Computed values

cubic aluminum nitride (F-43m, no. 216) was studied in PBEsol, where its isotropic shear modulus μ (Hill approximation) equals 120.2 GPa, its Young's modulus E in the Hill approximation equals 300.6 GPa, its energy difference ΔE with respect to the wurtzite phase equals 22.27 meV per atom, its νH equals 0.251 and its Vickers hardness predicted by an empirical model equals 18.14 GPa. Experiment gives AlN (P63mc) a shear modulus of 130 GPa (polycrystal, ultrasonic), a Young's modulus of 320 GPa (295 K, ultrasonic pulse-echo overlap), a Poisson's ratio of 0.237 (ceramic, sintered, 4-6 um grains, 1-2% voids) and a Knoop hardness of 1230 kgf/mm² (100 g load). Within WC, InSc₂YN₄ (P2/m, no. 10) is found to have a conduction-band effective mass of 0.27 m_e. MnFeCo2 (P2/m) (+2.4% biaxial strain in the (010) plane) was studied in PBEsol (remark: doubtful), where its average DOS within approximately ±0.2 eV of the Fermi level equals 1.151 states/eV per atom. Within PBEsol, Ni₃Co₂Si₁₀ (R-3m, no. 166) (+0.8% isotropic strain within the (0001) plane) is found to have an a-axis length of 3.804 angstrom, a unit-cell parameter c of 46.18 angstrom, a volumetric mass density of 4.949 g/cc, an avg. NN distance rNN of 2.288 angstrom, a shortest Ni–neighbor distance in the first coordination shell of 2.300 angstrom and a maximum first-shell bond length around nickel of 2.398 angstrom. Co3Fe (P-3m1) was studied in PBEsol, where its average DOS within approximately ±0.2 eV of the Fermi level equals 1.119 states/eV per atom, its ⟨vF⟩ equals 2.628 10⁵ m/s, its spin polarisation near the Fermi level equals -57.33 % and its highest spin magnetic moment among all atomic sites equals 2.305 μB. Within rev-vdW-DF2, SnZnS2 (P-6m2) is found to have a reciprocal of the direction-averaged inverse hole effective mass of 1.234 m_e. Within PET-OMAD-S+D3(BJ) (machine-learned potential), beta-InSe (P63/mmc) is found to have a frequency of the lowest Γ-point optical mode (negative values denote imaginary frequencies) of 14.30 cm⁻¹. Within AM05, Al₂InSrAs (P3m1, no. 156) is found to have a calculated electronic band gap of 0.00 eV. ordered Ge₀.₆₂₅Si₀.₃₇₅ (R3m, no. 160) (+1.5% isotropic strain within the (0001) plane) was studied in LDA, where its ΔE vs. the undeformed cell equals 5.467 meV per atom and its mean in-plane normal stress in the tension-positive convention equals 2.768 GPa. Within PBEsol, Nb₅TaHfN₇ (Cm, no. 8) is found to have a volumetric mass density of 10.26 g/cc, an avg. NN distance rNN of 2.163 angstrom, an a-axis length of 13.55 angstrom, a lattice constant b of 3.101 angstrom, a unit-cell parameter c of 7.672 angstrom and a conventional-cell β of 112.2 deg. Within PET-OMat-S (machine-learned potential), wurtzite gallium arsenide (remark: without LO-TO splitting) is found to have a maximum zone-center phonon frequency (no LO-TO splitting) of 252 cm⁻¹. Experimentally, GaAs (P63mc) has a highest zone-centre phonon of 267 cm⁻¹ (nanostructure, Raman scattering at room temperature). Within r2SCAN, VTiZr₂Si₄ (Pmm2, no. 25) (6 GPa) is found to have an a-axis length of 3.591 angstrom, a lattice constant b of 7.316 angstrom, a unit-cell parameter c of 4.745 angstrom, a volumetric mass density of 5.243 g/cc, an avg. NN distance rNN of 2.544 angstrom and a shortest V–neighbor distance in the first coordination shell of 2.474 angstrom.